DFT results

formula  space group  system  experimental value  theory  remark  result
CuSiO3  Pmma  -  CuSiO3 (R-3): volume 15.50 Å³/atom (diffraction)  r²SCAN+U  -  volume 11.6 Å3/atom
TaRuP  F-43m  -  -  r²SCAN  -  magnetic moment per atom 0.00 Bohr magnetons per atom
RuBe2Si  P4/mmm  -  -  GGA-PBEsol  -  shear modulus μ 137 GPa; Young's modulus (Y) 328 GPa
MgBe3Te4  P-43m  -  -  r²SCAN+rVV10  -  B0 54 GPa
B3O2F5 (108)  P2_1/c  -  -  r²SCAN  -  surface formation energy 0.08 J/m^2
W7O18(PO4)2  P321  -  -  r²SCAN+U, of the electrons alone, at long wavelengths  -  birefringence δ 0.125; real part of the refractive index 2.042
K4Ni3F10  I4/mmm  -  -  r²SCAN+U  -  lowest q = 0 optical vibrational frequency among the two magnetically ordered states 52 cm^-1; spin-induced phonon frequency shift at the Gamma point 13 cm^-1
SrPtAg4 (11-21)  P-6m2  -  -  GGA-PBEsol  -  surface formation energy 1.02 J/m^2
Cs4Cu6O5  P31m  -  -  r²SCAN+U  -  magnetic moment per atom 0.00 Bohr magnetons per atom
nickel orthosilicate (Ni2SiO4)  Fd-3m  -  bulk modulus 214 GPa (spinel, powder, static compression XRD)  r²SCAN  -  B0 226 GPa
La3SbO3  C2/c  temperature: 300  -  Boltzmann equation in r²SCAN  without scattering by electrons  average lattice thermal conductivity at 300 K from the Boltzmann transport equation with r2SCAN 3.27 W m⁻¹ K⁻¹; 300 K lattice thermal conductivity (LTC) in the lowest-κ direction from r2SCAN Boltzmann transport calculations 1.57 W m⁻¹ K⁻¹; max/min LTC anisotropy at 300 K (DFT-r2SCAN + BTE) 2.65
stibiocolumbite (NbSbO4)  -  -  band gap 3.1 eV (powder)  HSE  -  computed smallest valence-to-conduction band separation at the same k-point 3.73 eV